Simulation summary

schafarzikite-type CoSb2O4
functional: PET-OMat-S (machine-learned potential)
volume: 16.0 Å³/atom

rocksalt GeSe
functional: DFT-LDA
volume: 21.9 Å³/atom
experiment: GeSe (Pnma): volume 22.91 Å³/atom (diffraction)

CoRuTaTi in P4mm, +2% biaxial strain parallel to (110)
functional: MACE-MPA-0 (machine-learned potential)
volume: 14.7 Å³/atom

NbWMo2Se8 in P-6m2
functional: r2SCAN+rVV10
volume: 21.1 Å³/atom

SnSiNSb in P3m1, P = 6 GPa
functional: rev-vdW-DF2
volume: 21.7 Å³/atom

AlB3N3P in Pmm2
functional: PBE+D3(BJ)
volume: 11.5 Å³/atom

FeNaN in P63mc, +0.5% biaxial strain parallel to (10-10)
functional: DFT (PBEsol)
volume: 12.5 Å³/atom

SiAl7 in P4/mmm
functional: r2SCAN meta-GGA
volume: 15.6 Å³/atom

Cd3HgZnS5 in Cm
functional: Stillinger-Weber (force field)
volume: 23.8 Å³/atom

ordered Mg0.5Hg0.5Te in P4/mmm
functional: r2SCAN meta-GGA
volume: 27.5 Å³/atom

B2 AlNi
functional: DFT (PBEsol)
volume: 11.7 Å³/atom
experiment: volume 11.96 Å³/atom (diffraction)

Hf3TiSe8 in P-4m2
functional: DFT (PBE)
volume: 23.4 Å³/atom

Ni4N in P-43m
functional: DFT (PBEsol)
volume: 10.3 Å³/atom

ordered PtNiGe0.5Si0.5 in P-6m2
functional: PET-OMat-S (machine-learned potential)
volume: 13.3 Å³/atom

EuZnTe2 in R-3m
functional: MACE-MPA-0 (machine-learned potential)
volume: 29.8 Å³/atom

TiHfPbSrO6 in I-4, +1% biaxial strain parallel to (100)
functional: DFT (PBEsol)
volume: 12.9 Å³/atom

VNbO4 in I41md
functional: DFT (PBEsol)
volume: 10.8 Å³/atom

6H-ZnSe
functional: PET-MAD-S 1.6 (machine-learned potential)
volume: 22.7 Å³/atom
experiment: ZnSe (F-43m): volume 22.76 Å³/atom (diffraction)

GeSb2Te4 in R3m
functional: r2SCAN+rVV10
volume: 31.1 Å³/atom

TaNb2TiO8 in Pm
functional: DFT (PBEsol)
volume: 11.4 Å³/atom

GaAlN2 in R3m, +1.5% uniaxial strain along [11-20]
functional: SevenNet-0+D3(BJ) (machine-learned potential)
volume: 11.0 Å³/atom

MoNbCN in P3m1
functional: DFT (PBEsol)
volume: 10.5 Å³/atom

ZnHgMgTe3 in Imm2, uniaxial [010] strain of -2%
functional: PET-OMAD-S (machine-learned potential)
volume: 31.7 Å³/atom

YNbO4 in I-4m2
functional: DFT (PBEsol)
volume: 14.5 Å³/atom
experiment: YNbO4 (C2/c): volume 12.22 Å³/atom (diffraction)

LaGeAlTiO6 in F-43m
functional: DFT (PBE)
volume: 11.3 Å³/atom

Ta2O5 in Cmmm
functional: RPBE
volume: 14.3 Å³/atom
experiment: Ta2O5 (Pmmm): volume 12.73 Å³/atom (diffraction)

CrBiKO3 in Imm2
functional: MACE-MPA-0 (machine-learned potential)
remark: doubtful: it relaxed to a cell whose proportions differ from the given one's by over 8%
volume: 15.5 Å³/atom

K2GeSnBr6 in P4/m, at 4 GPa
functional: PBE+D3
volume: 30.3 Å³/atom

BaCaTi2O6 in Amm2, -1.5% biaxial strain in the (001) plane
functional: r2SCAN meta-GGA
volume: 12.0 Å³/atom

monoclinic ZrO2 in P21/c, uniaxial [001] strain of -1%
functional: DFT (PBEsol)
volume: 11.6 Å³/atom
experiment: unstrained ZrO2 (P21/c): volume 11.73 Å³/atom (298 K, diffraction)

ordered PbSe0.25Te0.75 in R-3m, uniaxial [11-20] strain of -1.5%
functional: GFN1-xTB (tight binding)
volume: 28.9 Å³/atom

HfZr2SnS8 in I-4, at 2 GPa
functional: PET-MAD-S 1.6 (machine-learned potential)
volume: 20.6 Å³/atom